DFT-HSE06 gives a neutral platinum-site vacancy in BaPtTe (#194) (24-atom cell) a theoretical energy gap between occupied and unoccupied states of 0.060 eV. DFT-HSE06 predicts that a neutral Si vacancy in Mg6La2Si3 (P31m) (66-atom cell, from the pure elements) (remark: doubtful: it includes the strain energy of another functional's geometry) has an E_form of 2.0 eV. DFT-r2SCAN gives TiCo4Cu (#216) (remark: doubtful) a DOS within ~0.4 eV of EF of 0.897 states/eV per atom, a spin polarization near EF of -56.27 % and a highest spin magnetic moment among all atomic sites of 1.623 μB. DFT-r2SCAN gives a (001)-oriented slab of MgYPd (about 13 Å thick (on the ordered crystal's own axes), with Yb for the outermost Y) an E_vac − EF of 2.9 eV. BEEF-vdW gives Ti12Mo2FeNi (#65) a theoretical VBM–CBM gap of 0.0 eV. DFT-PBEsol gives a (001)-oriented slab of MgScNi (about 8 Å thick (on the ordered crystal's own axes), with In for the outermost Mg) a mean nearest-neighbour (NN) spacing of 2.543 Å, a thickness t measured between outermost atomic centres of 5.690 Å and a nearest-neighbour separation between a substitutional atom and the host film of 2.669 Å. DFT-PBEsol predicts that LiH3Se2O6 (#7) has a theoretical largest gap near EF of 4.350 eV and a theoretical energy gap between occupied and unoccupied states of 4.350 eV. Measurements on it find an optical gap of 4.9 eV (single crystal, 293 K, optical absorption edge). DFT-HSE06 gives a neutral selenium-site vacancy (next to 1 Mn) in CsGdMnSe3 (#63) (36-atom cell) (remark: not the ground state) a theoretical largest gap near EF of 1.016 eV, a net spin magnetisation per cell of 70 μB and a highest spin magnetic moment among all atomic sites of 6.883 μB. LDA+U predicts that Y substituting for Ba in Ba2V2O7 (C2/m) (25% Y) has a net spin magnetisation per cell of 1 μB and a highest spin magnetic moment among all atomic sites of 0.318 μB. DFT-r2SCAN gives a neutral Zn vacancy (site 2 of 7) in Zn7S6Se (R3m) (42-atom cell) (remark: doubtful: the moment doesn't fit the electron count, so bands are partly filled on this k-mesh) a net spin magnetisation per cell of 0.995 μB and a highest spin magnetic moment among all atomic sites of 0.183 μB. PET-OMAD-S (machine-learned potential) gives a neutral H interstitial in Hf3Rh2Al3 (P-62m) (24-atom cell, from the pure elements) an E_form of -0.1 eV. DFT-PBEsol gives Ir3Ni (Fmmm) a theoretical VBM–CBM gap of 0.0 eV. MACE-MPA-0 (machine-learned potential) gives FeRhAl2 (P4/mmm) a frequency of the lowest Γ-point optical mode (negative values denote imaginary frequencies) of 152.0 1/cm. DFT-r2SCAN gives silver dicyanamide (AgC2N3) (#62) a unit cell dimension a of 16.05 Å and a length of lattice vector c of 6.202 Å. When it is measured, a = 16.133, b = 3.612, c = 5.983 Å (diffraction, on the paper's own axes). DFT-PBEsol gives the (110) surface of Au8Ag3In2 (Cmmm) (14.0 Å film) an E_surf of 0.9 J/m^2. DFT-r2SCAN gives substitutional indium on the zinc site in AuCu3Zn4 (#123) (1 in 16) a unit cell dimension a of 3.966 Å, a length of lattice vector c of 6.892 Å, a mean dopant–neighbour distance over the 13 closest atoms of 2.794 Å and a volumetric strain based on volume per atom of 1.995 %. DFT-r2SCAN predicts that the (110) surface of Pb5S3Se2 (C2/m) (8.0 Å film) has an IP of 4.8 eV. DFT-r2SCAN predicts that Li2BaSiSTe2Se (#8) has a mean atomic volume of 28 Å3/atom. DFT-HSE06 predicts that Hf3Zr2N4 (#12) has a DOS within ~0.4 eV of EF of 0.314 states/eV per atom. optB88-vdW predicts that substitutional gold on the silver site in Mg2NiAg (#225) (1 in 8) has a DOS within ~0.4 eV of EF of 0.430 states/eV per atom. DD-r2SCANH gives substitutional cadmium on the aluminum site in AlSBr (#12) (1 in 12) a theoretical largest gap near EF of 3.349 eV, a theoretical energy gap between occupied and unoccupied states of 2.264 eV, a net spin magnetisation per cell of 1 μB and a highest spin magnetic moment among all atomic sites of 0.577 μB. HSE06+D3 predicts that a sheet of Hf4TiSSe9 (Cm) (2 layers) has an IP of 6.0 eV. rVV10 gives substitutional antimony on the selenium site (site 1 of 4) in ordered PtSe1.6Te0.4 (#2) (1 in 16) an energy of substitution of 0.0 eV. DFT-PBEsol predicts that the ordered Cd0.8Hg0.2S0.8Se0.2 (010) surface (#44) (4.2 Å film) has an E_surf of 0.3 J/m^2.